Calculated properties

| Formula | Symmetry | Case | Theory | Remark | Result | experimental value |
|---|---|---|---|---|---|---|
| stannite Cu2ZnSiTe4 | I-42m, No. 121 | As_Zn, 1 of 4 replaced | hybrid DFT (HSE06) | doubtful: it includes the strain energy of another functional's geometry | substitution energy E_sub 2.71 eV | - |
| Co3CuAu5In6 | P31m | middle pair | DFT (r2SCAN) | doubtful: it includes the strain energy of another functional's geometry | defect pairing energy (negative when pairing is favourable) 0.454 eV | - |
| tetragonal Ti2MnIr2CoAl2 | P-4m2, No. 115 | Re_Mn, 1 of 4 replaced | DFT (PBEsol) | - | substitution energy E_sub 0.40 eV | - |
| CaZn2Al2 | I4/mmm | (100) surface, 4.1 Å film | DFT (r2SCAN) | - | mean nearest-neighbour distance 2.598 Å; separation of the film's two opposite outermost atomic planes 2.242 Å; shortest interatomic contact 2.437 Å | - |
| hexagonal ScPtNiGa(11-20) slab | P63mc, No. 186 | film thickness 10.4 Å | SOGGA | doubtful: it includes the strain energy of another functional's geometry | surface formation energy 1.78 J m⁻² | - |
| monoclinic KCeSiS4 | P21, No. 4 | - | PBEsol+SOC | doubtful: the moment doesn't fit the electron count, so bands are partly filled on this k-mesh | calculated widest gap in the density of states around EF 1.937 eV; calculated E_LUMO − E_HOMO 0.017 eV | band gap 2.68 eV (powder, diffuse reflectance) |
| orthorhombic ordered Cd0.8Hg0.2S0.8Te0.2(100) slab | Imm2, No. 44 | film thickness 4.2 Å | r2SCAN+rVV10 | - | conduction band minimum below the vacuum level 3.96 eV | - |
| tetragonal ordered TiIn0.8Al0.2(101) slab | P4/mmm, No. 123 | film thickness 8.7 Å | hybrid DFT (HSE06) | - | calculated band gap 0.00 eV | - |